Cr1 Mo3 Ru2 [R-3m, #166]; HISS (remark: doubtful); DOS near EF (about ±0.2 eV): 0.498 states/eV per atom
C1 Ge2 Si4 Sn1 [Pm, #6], under biaxial strain of +2% in the (001) plane, other dimensions fixed; PBEsol (remark: without LO-TO splitting); ω_max(Γ): 727 cm^-1
Mg2 Mo1 O8 Sc2 W1 [C2/m, #12]; HISS (remark: not the ground state; doubtful: the cells may be in different spin or electronic states, so their differences needn't come from the stated change); calculated band gap Eg: 2.88 eV
2H-WSe2 [P63/mmc], +5.4% shear strain between [11-20] and [0001]; rev-vdW-DF2; calculated band gap Eg: 0.95 eV [experiment: unstrained WSe2 (2H, P63/mmc): band gap = 1.2 eV (bulk, indirect)]
In5P3As2 [Cm], at 2 GPa; mTASK; calculated band gap Eg: 1.55 eV [experiment: In5P3As2 (alloy, F-43m): band gap = 0.93 eV (film, 4 K, photoluminescence)]
Ti2W [I4/mmm], +3% biaxial strain in the (001) plane, other dimensions held; r2SCAN; DOS near EF (about ±0.2 eV): 1.661 states/eV per atom; ⟨vF⟩: 2.519 10⁵ m/s; E_strained − E_unstrained: 31.19 meV atom⁻¹; ⟨σ∥⟩ (tension positive): 9.261 GPa
La2TiNbGe2 [P-4m2], +1% biaxial strain in the (001) plane; HSE06; lowest optical phonon frequency at Γ (imaginary shown as negative): 81.19 cm^-1
C2 Si1 Ti1 [R3m, #160]; PET-OMAD-S (machine-learned potential); elastic tensor component C44: 35.55 GPa; polycrystalline Poisson's ratio ν (Hill average): 0.329
Ga2PbTe4 [C2/m]; r2SCAN; average volume per atom: 35.0 A^3/atom
EuLaPd2Sb2 [P-3m1]; PET-OMat-S (machine-learned potential); average volume per atom: 25.6 A^3/atom
Co2 Ge1 Ni2 Si1 [P4mm, #99]; MACE-MPA-0 (machine-learned potential); lowest optical phonon frequency at Γ (imaginary shown as negative): 111.2 cm^-1
As1 Au1 Ba1 Sr1 [F-43m, #216]; PET-MAD-S 1.6 (machine-learned potential); Voigt–Reuss–Hill shear modulus: 23.05 GPa; VRH-averaged elastic modulus E: 58.40 GPa; elastic tensor component C11: 91.23 GPa; elastic tensor component C12: 16.96 GPa; elastic tensor component C44: 16.58 GPa; polycrystalline Poisson's ratio ν (Hill average): 0.267